Simulation summary

Within AM05, the lithium yttrium bismuth telluride Li₂YBiTe₄ [P2/m] is found to have an average volume per atom of 28.5 Å^3/atom.
Pd₂CuIn intermetallic [P4/mmm] was studied in HSE06 (remark: doubtful: it includes the strain energy of another functional's geometry), where its formation energy equals -0.57 eV per atom.
Within LAK, ReAlSn intermetallic [P4/nmm] is found to have a directional harmonic mean hole mass ⟨1/mh*⟩⁻¹ of 0.469 m_0.
As measured, unstrained AlRu (Pm-3m) has a volume of 13.39 Å³/atom (diffraction). B2 AlRu [Pm-3m] (-1.2% uniaxial strain along [001]) was studied in PBEsol, where its average volume per atom equals 13.1 Å^3/atom.
Within GAM, LaCu₃Al₂ intermetallic [P6/mmm] is found to have a formation energy of -0.15 eV per atom.
Within r2SCAN+rVV10+SOC, PtAu₂ intermetallic [P-3m1] is found to have a N(E) within ~0.2 eV of EF of 0.405 states/eV per atom and an average band velocity magnitude at EF of 7.973 10⁵ m/s.
LaAuNiZn [R3m] was studied in PBEsol, where its formation energy equals -0.46 eV per atom.
Within PBEsol, TiRh₂In intermetallic [Fm-3m] is found to have a softest optical mode frequency at q = 0 (negative if unstable) of 141.9 cm-1.
CaZrBi₂ intermetallic [C2/m] was studied in r2SCAN+SOC, where its N(E) within ~0.4 eV of EF equals 0.324 states/eV per atom.
Within MACE-MPA-0 (machine-learned potential), Ge₃Si₆C [Cm] is found to have an elastic Debye temperature θD of 429.8 K.
When unstrained Co2MnSi (Heusler L2_1, Fm-3m) is measured, the saturation moment per atom is 1.25 μB (low temperature magnetometry). full-Heusler Co₂MnSi (+1.5% biaxial strain in the (110) plane) was studied in SCAN, where its magnetic moment per atom equals 1.25 Bohr magnetons per atom.
CrAu₅ intermetallic [Cmmm] (-1.5% biaxial strain in the (001) plane) was studied in HSE06, where its magnetic moment per atom equals 0.00 Bohr magnetons per atom.
Within PBEsol, Ni₂Cl₅F₃ [Cm] (on the lattice of Pd2Cl5F3) is found to have a N(E) within ~0.2 eV of EF of 0.228 states/eV per atom and a largest local magnetic moment (spin contribution) of 1.147 Bohr magnetons.
Within PET-OMat-S (machine-learned potential), the strontium gold antimonide Sr₂AuSb [Amm2] is found to have a formation energy of -0.89 eV per atom.
Gd2AsO2 [I4/mmm] was studied in r²SCAN, where its N(E) within ~0.2 eV of EF equals 0.165 states/eV per atom, its DOS spin polarization near EF equals -2.01 %, its G_VRH equals 30.89 GPa, its Young's modulus (Voigt–Reuss–Hill average) equals 81.94 GPa, its elastic stiffness constant C11 equals 150.4 GPa and its elastic stiffness constant C12 equals 67.56 GPa.
the sodium silver hafnium sulfide NaAg₃HfS₄ [P-43m] (+3.38% shear strain between [001] and [110]) was studied in AM05, where its computed band gap equals 1.32 eV.
Within r²SCAN, Zr2CO [R-3m] (+1% uniaxial strain along [0001]) is found to have an average lateral strain of -0.266 %.
Within r²SCAN, vacancy-ordered double perovskite HfCs₂Br₆ [Fm-3m] is found to have an average volume per atom of 36.7 Å^3/atom.
In the lab, Ni3Ti (hexagonal, P63/mmc) shows a formation enthalpy of -139.3 kJ/mol (298 K). gamma′-Ni₃Ti was studied in RPA@r2SCAN, where its formation energy equals -0.42 eV per atom.
Within r²SCAN, ordered Pt₃Si₀.₅Ge₀.₅ [I-42m] is found to have a formation energy of -0.40 eV per atom.
Within LDA, ordered Mg₀.₅Hg₁.₅La [P4/mmm] is found to have a N(E) within ~0.2 eV of EF of 0.758 states/eV per atom.
Within HSE06, ZnCd₃Te₃S [Pmm2] is found to have a largest S–ligand distance in the first coordination shell of 2.569 Å.
In the lab, unstrained WS2 (3R, R3m) shows a smallest direct gap of 2.06 eV (77 K, A exciton transition energy, exciton binding not added). Within LDA, 3R-WS2 [R3m] (+0.5% uniaxial strain along [11-20]) is found to have a computed direct gap Eg,dir of 1.791 eV.
the cadmium zinc oxide Cd₂Zn₅O₇ [R3m] was studied in LDA (remark: doubtful: it includes the strain energy of another functional's geometry), where its formation energy equals -1.53 eV per atom.